Simulation summary

crystal  space group  theory  remark  result  expt.
BiCuEu  #194  r2SCAN+rVV10  -  largest site-resolved magnetic moment 6.89 μB; magnetisation μ0M 1.06 T; absolute value of the spin polarization at EF 95 %; energy by which FM order is favored over the best competing order 6 meV per magnetic atom  saturation moment per atom 2.383 μB (hexagonal ZrBeSi-type, single crystal, in a saturating field, in the basal plane, 2 K, isothermal magnetisation up to 16 T)
FeAg2CsF6  #216  r2SCAN+U  -  largest site-resolved magnetic moment 4.06 μB; magnetisation μ0M 0.00 T; energy by which FM order is favored over the best competing order -7 meV per magnetic atom  -
Mn2CoF6  #10  r2SCAN+U  the magnetic order is undecided  largest site-resolved magnetic moment 4.26 μB; magnetisation μ0M 1.02 T; energy by which FM order is favored over the best competing order -11 meV per magnetic atom  -
OsMn  #62  r²SCAN  -  largest site-resolved magnetic moment 3.20 μB; magnetisation μ0M 0.00 T; absolute value of the spin polarization at EF 0.0 %; energy by which FM order is favored over the best competing order -209 meV per magnetic atom  -
FeVB2O6  #148  r2SCAN+U  -  largest site-resolved magnetic moment 4.05 μB; magnetisation μ0M 0.39 T; energy by which FM order is favored over the best competing order -65 meV per magnetic atom  -
Mn5VO8  C2/m  r2SCAN+U  the magnetic order is undecided  largest site-resolved magnetic moment 4.02 μB; magnetisation μ0M 0.15 T; energy by which FM order is favored over the best competing order -23.5 meV per magnetic atom  -
U2Ba4Sb3S3  #187  r²SCAN  -  largest site-resolved magnetic moment 2.49 μB; absolute value of the spin polarization at EF 100 %  -
TiCoNa2O4  #7  r²SCAN  -  largest site-resolved magnetic moment 2.40 μB; magnetisation μ0M 0.00 T; energy by which FM order is favored over the best competing order -7.1 meV per magnetic atom  -
VTi2KO6  #63  r2SCAN+rVV10  -  largest site-resolved magnetic moment 1.42 μB; magnetisation μ0M 0.00 T; energy by which FM order is favored over the best competing order -1 meV per magnetic atom  -
MoNbCl6  #1  r2SCAN+U+rVV10  the magnetic order is undecided  largest site-resolved magnetic moment 1.84 μB; magnetisation μ0M 0.00 T; energy by which FM order is favored over the best competing order -58 meV per magnetic atom  -
NiRb2Br6  #225  r2SCAN+rVV10  -  largest site-resolved magnetic moment 1.00 μB; magnetisation μ0M 0.09 T  -
AlCu3K3F12  #166  r2SCAN+rVV10  the magnetic order is undecided  largest site-resolved magnetic moment 0.66 μB; magnetisation μ0M 0.03 T; energy by which FM order is favored over the best competing order 0.0 meV per magnetic atom  -
Ir4FeMn2Zr  #139  r²SCAN  -  largest site-resolved magnetic moment 3.85 μB; magnetisation μ0M 0.43 T; absolute value of the spin polarization at EF 31 %; energy by which FM order is favored over the best competing order -20.2 meV per magnetic atom  -
FeCoLiF6  #149  r2SCAN+U  -  largest site-resolved magnetic moment 4.09 μB; magnetisation μ0M 0.76 T; energy by which FM order is favored over the best competing order -12 meV per magnetic atom  -
LiOsBr2F4  I4/m  r²SCAN  -  largest site-resolved magnetic moment 1.30 μB; magnetisation μ0M 0.00 T; energy by which FM order is favored over the best competing order -27.1 meV per magnetic atom  -
RuAlCaBaO6  #1  r²SCAN  -  largest site-resolved magnetic moment 1.49 μB; magnetisation μ0M 0.00 T; energy by which FM order is favored over the best competing order -58 meV per magnetic atom  -
Ti2EuLiO6  #146  r²SCAN  -  largest site-resolved magnetic moment 5.94 μB; magnetisation μ0M 0.58 T; energy by which FM order is favored over the best competing order 1 meV per magnetic atom  -
Co4Mn2NbGe  #123  r²SCAN  -  largest site-resolved magnetic moment 3.46 μB; magnetisation μ0M 1.29 T; absolute value of the spin polarization at EF 87 %; energy by which FM order is favored over the best competing order 150 meV per magnetic atom  -
Pt5Co4Nb  #47  r²SCAN  -  largest site-resolved magnetic moment 2.33 μB; magnetisation μ0M 0.71 T; absolute value of the spin polarization at EF 60 %; energy by which FM order is favored over the best competing order 29 meV per magnetic atom  -
Lu5As3P  P4/nmm  r²SCAN  the magnetic order is undecided  largest site-resolved magnetic moment 0.19 μB; magnetisation μ0M 0.02 T; absolute value of the spin polarization at EF 6 %; energy by which FM order is favored over the best competing order 0.0 meV per magnetic atom  -
MnKO2  #12  r2SCANh  -  largest site-resolved magnetic moment 3.29 μB; magnetisation μ0M 0.00 T; energy by which FM order is favored over the best competing order -50 meV per magnetic atom  -
CoFeLiGe  #119  r²SCAN  -  largest site-resolved magnetic moment 2.78 μB; magnetisation μ0M 0.00 T; absolute value of the spin polarization at EF 0.0 %; energy by which FM order is favored over the best competing order -114 meV per magnetic atom  -
Mn2O4B  #14  r2SCAN+U  -  largest site-resolved magnetic moment 4.16 μB; magnetisation μ0M 0.00 T; energy by which FM order is favored over the best competing order -13 meV per magnetic atom  -
FeBa2N3  #64  r²SCAN  the magnetic order is undecided  largest site-resolved magnetic moment 2.07 μB; magnetisation μ0M 0.32 T; absolute value of the spin polarization at EF 28 %; energy by which FM order is favored over the best competing order 0.0 meV per magnetic atom  -
NiTlCl3  #194  PBE  -  largest site-resolved magnetic moment 1.45 μB; magnetisation μ0M 0.00 T; energy by which FM order is favored over the best competing order -11 meV per magnetic atom  -
Na2FeSnS4  I-4  r²SCAN  -  largest site-resolved magnetic moment 3.32 μB; magnetisation μ0M 0.23 T; energy by which FM order is favored over the best competing order 4 meV per magnetic atom  -
Rb3Ni4F12  P4/mmm  r²SCAN  -  largest site-resolved magnetic moment 1.89 μB; magnetisation μ0M 0.00 T; absolute value of the spin polarization at EF 0.0 %; energy by which FM order is favored over the best competing order -65 meV per magnetic atom  -
CrCo3AgSe5  #8  r²SCAN  -  largest site-resolved magnetic moment 2.92 μB; magnetisation μ0M 0.00 T; energy by which FM order is favored over the best competing order -110 meV per magnetic atom  -
CoEu2Si3  #69  PBE  -  largest site-resolved magnetic moment 6.60 μB; magnetisation μ0M 1.23 T; absolute value of the spin polarization at EF 63 %  -
Co2MnLi  #225  r2SCAN+rVV10  -  largest site-resolved magnetic moment 2.84 μB; magnetisation μ0M 0.00 T; absolute value of the spin polarization at EF 0.0 %; energy by which FM order is favored over the best competing order -41 meV per magnetic atom  -
Mn3MgTe4  #51  r2SCAN+rVV10  -  largest site-resolved magnetic moment 4.38 μB; energy by which FM order is favored over the best competing order -138 meV per magnetic atom  -
Fe3Ti3Ge2Si  #189  r²SCAN  -  largest site-resolved magnetic moment 2.10 μB; absolute value of the spin polarization at EF 28 %  -